Calculations on hexagonal PbGe in P6_3mc ((11-20) in-plane biaxial strain of -0.75%) with PBEsol yield a volume of 31.1 Å³/atom.
Calculations on rhombohedral CdMg3SSe3 in R3m with PET-OMAD-S (machine-learned potential) yield a volume of 25.7 Å³/atom.
Calculations on tetragonal HfZr4O10 in I4/m ((001) in-plane biaxial strain of +1.5%) with PBEsol yield a calculated smallest direct gap of 3.410 eV.
With PBE+D3(BJ), we obtain for rhombohedral lithium aluminum ditelluride in R-3m (remark: without LO-TO splitting) a top optical phonon of 349 cm-1.
Calculations on monoclinic HfTi7N8 in P2/m with PET-OMAD-S (machine-learned potential) yield a volume of 9.6 Å³/atom.
With rigid-ion Morse (force field), we obtain for MgGeO3 in C2/m a shear modulus (Hill average) of 66.74 GPa, a Young's modulus (Hill average) of 169.7 GPa, a Poisson's ratio (Hill average) of 0.271, a longitudinal speed of sound in a polycrystal of 6.997 km/s, a transverse speed of sound in a polycrystal of 3.919 km/s and an elastic Debye temperature of 582.6 K. When MgGeO3 (ilmenite structure, R-3) is measured, the longitudinal speed of sound is 7.97 km/s (polycrystal) and the transverse speed of sound is 4.21 km/s (polycrystal).
Calculations on rhombohedral LuGaAl2O6 in R3 with PBEsol yield an energy of formation of -2.85 eV/atom.
With PBE, we obtain for tetragonal Sr3Ta2SnO9 in P4/mmm an energy of formation of -2.64 eV/atom.
With Stillinger-Weber (force field), we obtain for trigonal Zn2SSe in P3m1 a volume of 21.4 Å³/atom.
With rev-vdW-DF2, we obtain for tetragonal Hf2Cd in I4/mmm a density of states within about 0.2 eV of the Fermi level of 0.609 states/eV per atom and a mean Fermi velocity of 3.681 10⁵ m/s.
With SCAN, we obtain for monoclinic Ga4P3As in Cm (+1.5% uniaxial deformation along [010]) a calculated smallest direct gap of 1.455 eV.
With PBE+D3(BJ), we obtain for Al8Se7S in Cm a calculated smallest direct gap of 1.269 eV.
With r2SCAN, we obtain for sc arsenic a mean Fermi velocity of 17.28 10⁵ m/s, a shear modulus (Hill average) of 46.59 GPa, a Young's modulus (Hill average) of 119.4 GPa, an elastic constant C11 of 210.4 GPa, an elastic constant C12 of 31.54 GPa and an elastic constant C44 of 29.15 GPa. When As (R-3m) is measured, the Young's modulus is 39 GPa.
Calculations on TiCrN2 in P4/mmm with revTPSS yield a density of states within about 0.2 eV of the Fermi level of 0.310 states/eV per atom, a mean Fermi velocity of 5.804 10⁵ m/s, a spin polarisation near the Fermi level of -24.29 % and a largest spin moment on one atom of 2.426 μB.
Calculations on cubic Li4MnF7 in F-43m with SevenNet-0 (machine-learned potential) yield a volume of 12.7 Å³/atom.
With MACE-MPA-0 (machine-learned potential), we obtain for SiGe in R-3m (remark: without LO-TO splitting) a top optical phonon of 401 cm-1. Experimentally, Si0.5Ge0.5 (diamond-type random alloy, Fd-3m) has a highest zone-centre phonon of 490 cm⁻¹ (film, 300 K, Raman scattering).
Calculations on O1-nickel(IV) oxide with LDA yield a calculated band gap of 0.66 eV.
With SevenNet-0 (machine-learned potential), we obtain for Sb5GaN4As2 in P31m (on the lattice of In5GaN4As2) (remark: without LO-TO splitting) a top optical phonon of 560 cm-1.
Calculations on MnCoAs4 in P2/m with LDA yield a net moment of 0.12 μB/atom.
With PBE, we obtain for orthorhombic InGaPAs in Pmm2 ((100) in-plane biaxial strain of -1%) a longest distance from P to its first shell of neighbours of 2.556 Å and a strain normal to the (100) plane of 0.625 %.
Calculations on Cu4AlVO8 in P2/m with RPBE yield an energy of formation of -1.19 eV/atom.
Calculations on tetragonal HfSnO4 in P4/nbm with r2SCAN yield a density of 9.033 g/cm³, a mean distance to the nearest neighbour of 2.031 Å, a lattice constant a of 5.141 Å, a lattice constant c of 5.024 Å and a mean distance from the Sn site to its 4 nearest neighbours of 1.997 Å.
Calculations on orthorhombic Fe3Co2Mn in Cmmm with PBEsol yield a density of states within about 0.2 eV of the Fermi level of 0.811 states/eV per atom, a spin polarisation near the Fermi level of 23.40 % and a largest spin moment on one atom of 2.581 μB.
Calculations on hexagonal rhenium selenide sulfide in P-6m2 with SevenNet-l3i5 (machine-learned potential) (remark: doubtful: it includes the strain energy of another functional's geometry) yield an energy of formation of -0.17 eV/atom.